Simulation summary

AlWO3 [R3c]
functional: r²SCAN+U
cell volume per atom: 10.3 Å3/atom

(NO)(BF4) [P212121], (012) surface
functional: r²SCAN+D3
surface energy per unit area: 0.25 J m-2

Nb4CP3 [P63/mmc], spin-orbit: if heavy
functional: DFT (r2SCAN)
logarithmic moment ω_log of the Eliashberg spectral function at the r2SCAN level, after any spin-orbit correction: 27.8 meV
electron–phonon coupling constant times mean square phonon energy (r2SCAN, including any spin–orbit correction): 321 meV²

BAsO3 [Cc]
functional: DFT (r2SCAN)
bulk modulus B: 19 GPa

InSe [No. 62]
functional: DFT (r2SCAN)
optical dielectric constant calculated with r2SCAN: 7.91
expt.: InSe (R3m): electronic permittivity 7.4 (in the basal plane)

SrClF5 [P-1]
functional: PBE0
electronic part of the relative permittivity (ε_el): 2.09
min. optical phonon freq. (Γ point): 42 cm⁻¹
max. Gamma-point phonon frequency (incl. LO/TO splitting): 768 cm⁻¹

BeMoO4 [P3121]
functional: DFT (r2SCAN)
maximum phonon frequency ω_max at the Gamma point (no NAC): 1027 cm⁻¹
position of the strongest Raman peak between 700 and 1400 cm⁻¹: 1008 cm⁻¹
scattering efficiency S of the strongest band at Raman shifts from 700 to 1400 cm⁻¹: 298.4 10⁻⁹ per cm and steradian
area of the dominant Raman band in the 700–1400 cm⁻¹ window normalised to the whole-spectrum area: 46 %
total Raman scattering efficiency in the 700–1400 cm⁻¹ range (excluding LO modes): 389.2 10⁻⁹ per cm and steradian

LaNb3O8 [No. 38]
functional: time-dependent r²SCAN
position of the main maximum of −Im(1/ε) in TD-DFT: 28.6 eV